DFT results

With SevenNet-l3i5 (machine-learned potential), we obtain for CdZnSnO4 (space group Pmma) (+3% uniaxial strain along [001], other dimensions held) a total energy per atom referenced to zero strain of 6.660 meV atom⁻¹ and an applied uniaxial stress (σ > 0 for tension) of 5.172 GPa.

With MACE-MPA-0 (machine-learned potential), we obtain for Sr2TiRuO6 (space group No. 87) a c11 of 236.1 GPa, a c12 of 107.2 GPa, a c13 of 117.5 GPa, a c33 of 257.5 GPa and a c44 of -29.98 GPa.

With PBEsol, we obtain for Al4TeSeP2 (space group No. 42) (under 6 GPa pressure) a volume per atom of 18.3 Å^3/atom.

With HSE06, we obtain for YSc4GaN6 (space group No. 99) (under 3 GPa pressure) a calculated electronic band gap of 0.96 eV.

With MACE-MPA-0 (machine-learned potential), we obtain for NbSiC2 (space group No. 160) a bulk elastic modulus of 157 GPa.

With PBE+D3(BJ), we obtain for MgI2 (space group No. 166) a calculated lowest direct bandgap of 3.658 eV.

With revPBE+D3(BJ), we obtain for CdCl2 (space group No. 166) (under biaxial strain of +2% in the (0001) plane) (remark: doubtful) a direction-averaged hole mass m_h (harmonic mean) of 1.276 m₀.

With revTPSS, we obtain for BaSrRu2O6 (space group Amm2) (+2.4% biaxial strain in the (001) plane, other dimensions held) a calculated electronic band gap of 0.00 eV.

With PBEsol, we obtain for Sr2ScNbO6 (space group No. 87) (remark: doubtful) a conduction-band effective mass of 0.77 m₀.

Measurements on unstrained CsCl (CsCl type, Pm-3m) find an electronic permittivity of 2.6 (infrared reflectivity oscillator fit). Measurements on unstrained CsCl (Pm-3m) find a refractive index of 1.62 (single crystal, long-wavelength electronic limit n_inf, extrapolated). Calculations on α-CsCl (space group Pm-3m) (+1.5% biaxial strain in the (001) plane) with PBEsol yield an average electronic part of the relative permittivity of 2.929, a mean long-wavelength refractive index of 1.711 and a birefringence Δn (n_e − n_o) of -0.004.

Calculations on La11Co4In9 (space group No. 65) with PBE yield a max. atomic spin moment m_s of 0.000 Bohr magnetons.

In the lab, Mg3As2 (cubic, Ia-3) shows a band gap of 2.6 eV. Calculations on Mg3As2 (space group Pn-3m) with HSE06 yield a calculated lowest direct bandgap of 1.399 eV.

In the lab, LiNbO3 (rhombohedral, R3c) shows a formation enthalpy of -1342 kJ/mol (powder, 298 K, oxide melt solution calorimetry with thermochemical cycle). With LDA, we obtain for LiNbO3 (space group C2/m) an enthalpy of formation of -2.85 eV/atom.

With HSE06@PBE, we obtain for ordered Ge0.2Si0.8C (space group No. 8) (uniaxial strain ∥ [010]: +1.5%) a calculated lowest direct bandgap of 3.001 eV.

Calculations on PbGeCl6 (space group No. 149) with PBE+D3(BJ) yield an enthalpy of formation of -0.99 eV/atom.

Experimentally, ScAl2 (Fd-3m) has a formation enthalpy of -141.6 kJ/mol, or -0.4892 eV/atom (reaction calorimetry). Calculations on cubic Laves phase ScAl2 with MACE-MPA-0 (machine-learned potential) yield an enthalpy of formation of -0.49 eV/atom.